Simulation summary

We ran r2SCAN, quasi-harmonic to first order on hexagonal ErGaO3 and found that its c-axis CTE at 300 K (r2SCAN) is -0.1 10⁻⁶/K.
In experiments on Al2SiO5 (Pnnm), the linear thermal expansion coefficient is 2.8 10⁻⁶/K (along c, 300 to 1273 K, powder XRD). We ran r2SCAN, quasi-harmonic to first order on andalusite (Al2SiO5) and found that its c-axis CTE at 300 K (r2SCAN) is 0.4 10⁻⁶/K.
We ran r2SCAN, quasi-harmonic to first order on B2 Hf1 Mg1 O6 [No. 148] and found that its c-axis CTE at 300 K (r2SCAN) is 13.6 10⁻⁶/K.